[PBEsol] Fe, film with its surfaces parallel to the (111) planes, ca. 7 Å thick, outermost iron exchanged for ruthenium: density of states within about 0.2 eV of the Fermi level = 1.399 states/eV per atom, spin polarisation near the Fermi level = 22.90 %, largest spin moment on one atom = 2.418 μB
[HSE06] MgZn2Te3, film with its surfaces parallel to the (100) planes, film thickness ~11 Å, {110}-oriented with respect to the parent cubic axes, Se in place of the outermost Te: computed band gap = 2.48 eV
[HSE06] Sb2Se2Te (space group R3m, no. 160), 2D form, 3-layer: computed band gap = 0.19 eV
[PBEsol] Cu4TiS4 (space group I-42m, no. 121): formation energy = -0.65 eV/atom
[PBE] (10-10)-oriented MgCd2Se3 surface (space group P6_3mc, no. 186), d_slab = 7.5 Å: surface energy = 0.28 J/m2
[PBE] (11-20)-oriented GaAl4As4Sb surface (space group R3m, no. 160), d_slab = 4.1 Å: computed smallest direct gap = 1.853 eV
[r2SCAN] (110)-oriented vacancy-ordered double perovskite Cs2PtBr6 surface, d_slab = 7.5 Å: ionization energy = 6.67 eV
[LDA] Sn2S3Se (space group C2/m), sheet, 2 layers: computed band gap = 0.85 eV
[PBE] delta1-MoN, W-on-Mo substitution (W_Mo), dopant: W, 25%: lattice constant a = 2.874 Å, lattice constant c = 2.865 Å, mean distance from the doped site to its 6 nearest neighbours = 2.180 Å, change in volume per atom = 0.512 %
[PBEsol] (100)-oriented NbMo surface (space group Cmmm, no. 65), d_slab = 9.7 Å: density of states within about 0.2 eV of the Fermi level = 1.316 states/eV per atom
[rigid-ion Morse (force field)] Zn2SnSiO6 (space group R3, no. 146): bulk modulus = 159 GPa
[LDA] (0001)-oriented hcp Pd surface, d_slab = 6.8 Å: density of states within about 0.2 eV of the Fermi level = 2.303 states/eV per atom
[r2SCAN+D3(BJ)-ATM] (110)-oriented Ga2AlSb3 surface (space group C222_1, no. 20), d_slab = 17.4 Å: ionization energy = 4.75 eV
[PBEsol] TiPdSi2 (space group Pmc2_1, no. 26), neutral Si-site vacancy (V_Si) (next to 3 Pd, 2 Si and 4 Ti), supercell size: 32 atoms: density of states within about 0.4 eV of the Fermi level = 0.555 states/eV per atom
[r2SCAN] orthorhombic tridymite (SiO2) (space group C222_1, no. 20) (remark: doubtful: it includes the strain energy of another functional's geometry): formation energy = -3.05 eV/atom; vs measured: SiO2 (phase not stated): formation enthalpy = -910.9 kJ/mol, or -3.147 eV/atom (298.15 K, solid)
[PBE] YV6Sn6 (space group P6/mmm): volume = 18.7 Å³/atom
[PBE] HfTiN (space group Cmmm), (100) surface, 10.4 Å film: work function = 2.95 eV
[rVV10] GeSb2Se2Te2 (space group R3m), Pb substituting for Sb (next to 6 Se), 1 in 8: lattice constant a = 4.226 Å, lattice constant c = 40.62 Å, mean distance from the doped site to its 6 nearest neighbours = 3.059 Å, change in volume per atom = -0.077 %
[LDA] (110)-oriented L10 MnGa surface (space group P4/mmm, no. 123), d_slab = 7.5 Å: surface energy = 1.88 J/m2
[r2SCAN] CuPt-ordered GaAlAs2 (space group R3m), Ge substituting for As (next to 3 Al and 1 Ga), 1 in 14: computed widest gap near the Fermi level = 0.919 eV, computed gap between filled and empty levels = 0.000 eV
[LDA] (110)-oriented MgZnO2 surface (space group P4/mmm, no. 123), d_slab = 8.4 Å: computed band gap = 1.36 eV; vs measured: MgZnO2 (alloy, P63mc): band gap = 4.5 eV (film)
[PBE] (0001)-oriented alpha-quartz GeO2 surface (space group P3_121, no. 152), d_slab = 7.7 Å: electron affinity = 5.67 eV
[PBEsol] SrHfTaNbO8 (space group Cm, no. 8): density = 6.699 g/cm³, mean distance to the nearest neighbour = 1.965 Å, lattice constant a = 15.19 Å, lattice constant b = 3.876 Å, lattice constant c = 5.685 Å, β of the conventional cell = 98.34 °
[r2SCAN] ScAuGe (space group P63mc), (11-20) surface, 6.5 Å film: work function = 4.38 eV